Computed values

When NiAu₈In₅ (space group #38) is calculated with WC, the theoretical E_g is 0.0 eV.
We ran PET-OMat-S (machine-learned potential) on ZrPdSi (space group #189) and found that its mean atomic volume is 17 Å³ per atom.
When Ta2SiSeTe (space group P3m1) is calculated with r2SCAN+D3(BJ), the electronic DOS in a window of about ±0.2 eV centered on the Fermi energy is 0.252 states/eV per atom, the Voigt–Reuss–Hill shear modulus is 34.69 GPa, the Young's modulus E in the Hill approximation is 86.45 GPa, the single-crystal elastic constant C11 is 158.1 GPa, the single-crystal elastic constant C12 is 37.24 GPa and the single-crystal elastic constant C13 is 23.34 GPa.
We ran PBEsol on Ti4Al2CN (space group P-31m) (at 15 GPa) and found that its electronic DOS in a window of about ±0.4 eV centered on the Fermi energy is 0.399 states/eV per atom.
We ran PET-OMAD-S (machine-learned potential) on Ti₂PdNi₃Al₂ (space group #156) (ε_[1-100] = +2%, uniaxial) and found that its mean atomic volume is 14 Å³ per atom.
When LiTaO2 (space group P63/mmc) is calculated with PBEsol, the frequency of the lowest Γ-point optical mode (negative values denote imaginary frequencies) is 53.83 cm⁻¹, the average electronic part of the relative permittivity is 7.718 and the long-wavelength index of refraction (isotropic average) is 2.778.
When C₃H₉ISn (space group #11) (at 1.5 gigapascals) is calculated with rVV10, the theoretical E_g is 3.2 eV.
We ran rVV10 on C₆H₁₃ClN₂ (space group #36) (at 3 gigapascals) and found that its mean atomic volume is 7 Å³ per atom. Experiment gives C6H13ClN2 (Cmc21) at ambient pressure a volume of 8.37 Å³/atom (120 K, diffraction).
When CuOF (space group #12) is calculated with r2SCAN+D3(BJ) (remark: doubtful), the lattice parameter a is 4.254 Å, the cell parameter along the b axis is 4.891 Å, the c is 6.924 Å and the avg. NN distance r_NN is 1.710 Å.
We ran r2SCAN on Pb₂FeNbO₆ (space group #225) (uniaxial ε_[110] = +2.4%, ε_⊥ = 0) (remark: not the ground state) and found that its magnetic moment per atom is 0.5 μB/atom.
We ran r2SCAN on Zr5In2C3 (space group R-3m) and found that its mean atomic volume is 17 Å³ per atom.
When Rb₂MgCaF₆ (space group #225) is calculated with PBEsol, the heat of formation is -3.4 eV atom⁻¹.
We ran HSE06 on hexagonal U₃O₈ (remark: doubtful: it includes the strain energy of another functional's geometry) and found that its energy per atom referenced to the Cmmm structure is 42.67 meV per atom.
When Ca₃SrTa₂O₉ (space group #164) is calculated with SevenNet-l3i5 (machine-learned potential) (remark: without LO-TO splitting), the ω_max(Γ) is 866 cm⁻¹.
When α-UCdO₄ (biaxially strained by +1.5% in the (0001) plane) is calculated with r2SCAN, the static dielectric constant κ is 22.
We ran PBEsol on CaFePdSi₂ (space group #119) and found that its mean atomic volume is 16 Å³ per atom.
When Na₂MgGeS₄ (space group #121) is calculated with BLYP+D3, the bulk elastic modulus is 32 GPa.
When BaNa₆As (space group #166) (using the BaNa₆Sb cell parameters) is calculated with WC, the electronic DOS in a window of about ±0.2 eV centered on the Fermi energy is 0.446 states/eV per atom.
We ran B1WC on TiSn₃S₇Se (space group #160) (uniaxial ε_[0001] = +2%, ε_⊥ = 0) and found that its theoretical minimum direct energy gap is 1.464 eV.
When MgMn₄S₃Se₂ (space group #160) (using the MgCd₄S₃Se₂ cell parameters) is calculated with r2SCAN, the single-crystal elastic constant C44 is 16.59 GPa, the maximum spin magnetic moment on a single atom is 4.601 μB, the Hill-averaged Poisson ratio is 0.291, the isotropic aggregate V_P is 4.531 km s⁻¹, the polycrystalline shear wave velocity is 2.459 km s⁻¹ and the Θ_D (elastic) is 275.1 K.
We ran PBEsol on Ca₂CdPBi (space group #36) (ε_[100] = -0.75%, uniaxial) and found that its mean atomic volume is 26 Å³ per atom.
We ran PBEsol on SrMnP₂ (space group #139) (at 1.5 gigapascals) and found that its mean atomic volume is 18 Å³ per atom.
When Co₂Ge (space group #189) is calculated with PBEsol, the theoretical E_g is 0.0 eV. Experimentally, Co2Ge (hexagonal, P63/mmc) has a band gap of 0 eV (metallic, no gap).
We ran PET-OMAD-S (machine-learned potential) on V₃Mo₄ (space group #139) (biaxially strained by +1.5% in the (110) plane) and found that its mean atomic volume is 14 Å³ per atom.